B11 AgZr, under 6 GPa pressure | MACE-MPA-0 (machine-learned potential) | volume: 19.1 Å³ per atom [lab value: AgZr (P4/nmm) at ambient pressure: volume 19.85 Å³/atom (diffraction)]
tetragonal ordered Ge0.25Si0.75 [P-4m2] | Tersoff (force field) | volume: 20.6 Å³ per atom
rutile GeO2 [P42/mnm] | GGA-PBE | volume: 9.8 Å³ per atom [lab value: volume 9.26 Å³/atom (diffraction)]
Au [Fm-3m], at 8 GPa | PBE+D3 | volume: 16.4 Å³ per atom [lab value: Au (Fm-3m) at ambient pressure: volume 16.88 Å³/atom (293 K, diffraction)]
rhombohedral AlBAs2 [R3m], under 15 GPa pressure | PBE+D3(BJ) | volume: 15.9 Å³ per atom
tetragonal Mo2Ti [I4/mmm] | GGA-PBEsol | volume: 15.3 Å³ per atom
rhombohedral Al4C3, under 4 GPa pressure | GGA-PBEsol | volume: 11.2 Å³ per atom [lab value: Al4C3 (R-3m) at ambient pressure: volume 11.42 Å³/atom (diffraction)]
orthorhombic ordered Sr0.5Ca0.5Ga4 [Cmmm] | GGA-PBE | volume: 21.5 Å³ per atom
wurtzite ZnO, ε_biax = -1.6% in the (0001) plane | GGA-PBEsol | volume: 11.6 Å³ per atom [lab value: unstrained ZnO (P63mc): volume 11.90 Å³/atom (293 K, diffraction)]
Hf3ZrN4 [P-6m2] | r²SCAN | volume: 11.7 Å³ per atom
D022 Al3Nb | GGA-PBE | volume: 16.0 Å³ per atom
zincblende InP [F-43m] | r²SCAN | volume: 25.7 Å³ per atom [lab value: volume 25.03 Å³/atom (diffraction)]
CuAu-ordered Al0.5Ga0.5As [P-4m2] | GGA-PBEsol | volume: 22.8 Å³ per atom
orthorhombic OsSe2 [Pnnm] | GGA-PBEsol | volume: 18.3 Å³ per atom [lab value: OsSe2 (Pa-3): volume 17.52 Å³/atom (diffraction)]
cubic Ca3NSb [Pm-3m], ε_biax = -1% in the (111) plane | PET-OMAD-S (machine-learned potential) | volume: 21.8 Å³ per atom [lab value: unstrained Ca3NSb (Pm-3m): volume 22.87 Å³/atom (diffraction)]
LuAuGe [P63mc] | GGA-PBEsol | volume: 19.5 Å³ per atom [lab value: volume 19.68 Å³/atom (diffraction)]
trigonal ordered Ga0.5Al0.5P [P3m1], ε_biax = +1% in the (0001) plane | GGA-PBEsol | volume: 20.6 Å³ per atom
trigonal GaPbGeH [P3m1] | DFT-LDA | volume: 17.8 Å³ per atom
trigonal GaCaSiH [P3m1] | MACE-MPA-0 (machine-learned potential) | volume: 16.9 Å³ per atom [lab value: volume 17.26 Å³/atom (diffraction)]
Nb [Im-3m], -2% uniaxial strain along [110] | GGA-PBEsol | volume: 17.5 Å³ per atom [lab value: unstrained Nb (Im-3m): volume 18.07 Å³/atom (diffraction)]
zincblende InSb [F-43m] | r²SCAN | volume: 35.3 Å³ per atom [lab value: volume 33.85 Å³/atom (diffraction)]
WAl5 [P6322] | DFT-LDA | volume: 14.8 Å³ per atom
face-centered cubic Pb | GGA-PBEsol | volume: 30.0 Å³ per atom [lab value: volume 30.32 Å³/atom (diffraction)]
bcc Na | GGA-PBEsol | volume: 36.4 Å³ per atom [lab value: volume 39.49 Å³/atom (293 K, diffraction)]
tetragonal Al3Cu [I4/mmm] | EAM (force field) | volume: 15.6 Å³ per atom
trigonal Zn2BeS3 [P3m1], ε_biax = +2% in the (10-10) plane | GGA-PBEsol | volume: 18.0 Å³ per atom
trigonal ordered Sc0.5Al0.5N [P3m1] | LAK | volume: 12.6 Å³ per atom
omega-phase Ti, under 12 GPa pressure | PET-OMat-S (machine-learned potential) | volume: 15.6 Å³ per atom [lab value: Ti (P63/mmc) at ambient pressure: volume 17.66 Å³/atom (diffraction)]
rocksalt CaS, uniaxial [001] strain of +2.4% | GGA-PBE | volume: 23.7 Å³ per atom [lab value: unstrained CaS (Fm-3m): volume 23.03 Å³/atom (diffraction)]
alpha-quartz SiO2 [P3121], ε_biax = -0.5% in the (0001) plane | PET-OMat-S+D3(BJ) (machine-learned potential) | volume: 12.5 Å³ per atom [lab value: unstrained SiO2 (P3221): volume 12.55 Å³/atom (diffraction)]
cubic AlPdLi2 [F-43m] | DFT-LDA | volume: 13.3 Å³ per atom [lab value: volume 13.72 Å³/atom (diffraction)]
galena (PbS) [Fm-3m] | LAK | volume: 28.1 Å³ per atom [lab value: volume 26.15 Å³/atom (diffraction)]